Calculated properties

HSE06 hybrid DFT gives In₂GeSiO₇ (Cm, monoclinic) a theoretical direct gap Eg,dir of 4.007 eV.

DFT-LDA gives ordered CdSe₀.₅Te₀.₅ (P3m1, trigonal) a theoretical direct gap Eg,dir of 0.193 eV.

GW (G0W0 from PBEsol) gives cubic BaTiO3 (Pm-3m) (-1.2% biaxial strain in the (111) plane) a theoretical direct gap Eg,dir of 3.224 eV. As measured, unstrained BaTiO3 (Pm-3m) has a band gap of 3.41 eV (thermal gap from high-temperature equilibrium conductivity (above 600 C), conductivity minimum vs PO2).

PW91 gives K₆Si₂O₇ (P2₁/c, monoclinic) a theoretical direct gap Eg,dir of 3.771 eV.

HSE06 hybrid DFT gives ordered Sc₀.₆Ga₀.₄N (C2/m, monoclinic) a theoretical direct gap Eg,dir of 2.709 eV.

DFT (PBE) predicts that B4 zinc oxide (+0.5% [0001] uniaxial strain) has a theoretical direct gap Eg,dir of 0.706 eV. Measurements on unstrained ZnO (hexagonal, P63mc) find a band gap of 3.3 eV.

rev-vdW-DF2 gives hexagonal GST-147 (P-3m1, trigonal) ((0001) in-plane biaxial strain of -1.5%) a theoretical direct gap Eg,dir of 0.167 eV.

WC predicts that cubic lithium sulfide ((001) in-plane biaxial strain of -2%) has a theoretical direct gap Eg,dir of 4.217 eV.

HSE06@PBE gives ordered Ga₀.₇₅Al₀.₂₅N (P3m1, trigonal) a theoretical direct gap Eg,dir of 3.647 eV. Measurements on Ga0.75Al0.25N (alloy, P63mc) find a band gap of 3.95 eV (film, 106 nm, 300 K, spectroscopic ellipsometry).

GW (G0W0 from PBE) predicts that thallium bromide (Fm-3m, cubic) (keeping the TlI lattice) has a theoretical direct gap Eg,dir of 4.172 eV. Experimentally, unstrained TlBr (Pm-3m) has a smallest direct gap of 3.05 eV (optical).

GW (G0W0 from PBEsol) gives cubic perovskite potassium niobate a theoretical direct gap Eg,dir of 3.294 eV.

rev-vdW-DF2 predicts that CuBiNF (P3m1, trigonal) has a theoretical direct gap Eg,dir of 0.775 eV.